DFT results

Compound & Symmetry & Case & experiment & Functional & Remark & V/N [Å3/atom] \\
\hline
ordered Hf$_{0.5}$Zr$_{0.5}$O$_2$ & Pmmn, no. 59 & - & - & PBE+U & - & 11.5 \\
rock salt nickel monoxide & - & - & volume 9.08 Å³/atom (diffraction) & PET-OMat-S (machine-learned potential) & not the ground state & 9.4 \\
ordered GaTe$_{0.5}$Se$_{0.5}$ & P-6m2, no. 187 & -2.4% [11-20] uniaxial strain & - & SevenNet-0+D3(BJ) (machine-learned potential) & - & 26.9 \\
layered perovskite Sr$_2$MoO$_4$ & - & - & - & PET-OMat-S (machine-learned potential) & - & 14.9 \\
europium titanium oxide & I4/mcm, no. 140 & - & EuTiO3 (Pm-3m): volume 11.91 Å³/atom (diffraction) & DFT (LDA) & - & 11.2 \\
HfSnSi$_2$O$_8$ & Pmmm, no. 47 & - & - & PET-MAD-S 1.6+D3(BJ) (machine-learned potential) & - & 9.9 \\
YSc3AlN5 & I4mm & - & - & DFT-PBEsol & - & 11.4 \\
W$_3$TaSi$_5$ & Cm, no. 8 & - & - & optB88-vdW & - & 14.8 \\
HfSi2O6 & C222 & - & - & DFT-PBEsol & - & 16.9 \\
Zr$_2$Ti$_2$NbN$_5$ & Immm, no. 71 & under biaxial strain of +3% in the (100) plane & - & vdW-DF-cx & - & 11.2 \\
ordered Hf$_{0.25}$Zr$_{0.25}$Ti$_{0.5}$S$_2$ & P3m1, no. 156 & under biaxial strain of +3% in the (0001) plane & - & PBE+D3(BJ) & - & 20.8 \\
ordered MoS$_{1.5}$Se$_{0.5}$ & P2$_1$/m, no. 11 & under biaxial strain of +1.2% in the (001) plane & - & DFT (LDA) & - & 18.0 \\
KSnSb & P6$_3$mc, no. 186 & - & volume 35.89 Å³/atom (diffraction) & DFT-r2SCAN & - & 36.9 \\
Cs2HfI6 & Fm-3m & - & volume 43.46 Å³/atom (diffraction) & DFT (LDA) & - & 39.5 \\
Cd$_5$Hg$_2$SeTe$_6$ & Imm2, no. 44 & under biaxial strain of +3% in the (001) plane & - & PET-OMAD-S+D3(BJ) (machine-learned potential) & - & 32.5 \\
GeSn$_2$N$_4$ & P2$_1$/m, no. 11 & under biaxial strain of +1% in the (001) plane & - & PET-OMat-S (machine-learned potential) & - & 15.8 \\